Calculated properties

Within DFT (r2SCAN), MnNb8O7 in No. 123 is found to have an E_form of -1.9 eV atom⁻¹.
Within G0W0 from HSE06, Cu2MnSnO4 in No. 10 (start: HSE06) is found to have an Eg (G0W0/HSE06) of 2.43 eV, a minimum spin-conserving direct band gap (HSE06+G0W0) of 2.56 eV, a spin splitting of the conduction band edge (HSE06+G0W0) of 0.00 eV and a valence band edge spin splitting (HSE06+G0W0) of 0.00 eV.
Fe3Ge in No. 59 was studied in DFT (r2SCAN), where its largest atomic magnetic moment equals 2.72 Bohr magnetons, its saturation magnetic polarisation Js equals 1.85 T, its modulus of the electron spin polarization P(EF) equals 24 % and its energy of the lowest non-ferromagnetic order relative to the ferromagnetic state equals 30.9 meV per magnetic atom. Measurements on Fe3Ge (Ni3Sn type, P63/mmc) find a saturation moment per atom of 1.43 μB. Measurements on Fe3Ge (Pm-3m) find an ordered moment of 2.2 μB (for Fe, magnetization and Mossbauer spectroscopy).
Within DFT (r2SCAN), NdMn2GeSi in No. 107 (remark: 4f moments left out) is found to have a magnetization M of 0.0 μ_B/atom.
ZnGa(CN2)N in P-421m was studied in r²SCAN+rVV10, where its E_form equals -0.3 eV atom⁻¹.
Within DFT (r2SCAN), Mg2MnAl3 in No. 166 is found to have an E_form of -0.1 eV atom⁻¹.
Within DFT (r2SCAN), InMoO in P-1 is found to have an E_form of -1.0 eV atom⁻¹.
Within r²SCAN+rVV10, Sc2SnO5 in No. 9 is found to have a mean atomic volume of 12 Å^3/atom.
Pr2Co2In in No. 141 was studied in DFT (r2SCAN), where its E(lowest non-altermagnetic order) − E(lowest altermagnetic order) equals -14.9 meV per magnetic atom.
Within DFT (r2SCAN), Mo15S19 in No. 176 is found to have a theoretical density of 4.81 g/cm3, a decomposition energy (negative if stable) of 73 meV/atom, a cohesive energy of the solid of 4.88 eV atom⁻¹ and a density of states at the Fermi level of 0.52 per eV per atom.
CdSn3As2 in No. 156 was studied in r²SCAN+rVV10, where its mean atomic volume equals 31 Å^3/atom.
Within DFT (r2SCAN), SrPbHf2O6 in No. 146 is found to have a magnetization M of 0.0 μ_B/atom.
YTi3O6 in No. 206 was studied in r²SCAN+U, where its bulk modulus B equals 181 GPa.
Zr2TiN4 in C2/m was studied in DFT (r2SCAN), where its theoretical density equals 5.66 g/cm3, its decomposition energy (negative if stable) equals 3 meV/atom and its cohesive energy of the solid equals 6.80 eV atom⁻¹.
the Cs3(TeO3)I(01-12) surface in No. 143 was studied in DFT (r2SCAN), where its surface formation energy equals 0.1 J/m^2.
LaMn6Te8 in No. 225 was studied in DFT (r2SCAN) (remark: the magnetic order is undecided), where its largest atomic magnetic moment equals 4.50 Bohr magnetons, its saturation magnetic polarisation Js equals 0.55 T, its modulus of the electron spin polarization P(EF) equals 100 % and its energy of the lowest non-ferromagnetic order relative to the ferromagnetic state equals -7 meV per magnetic atom.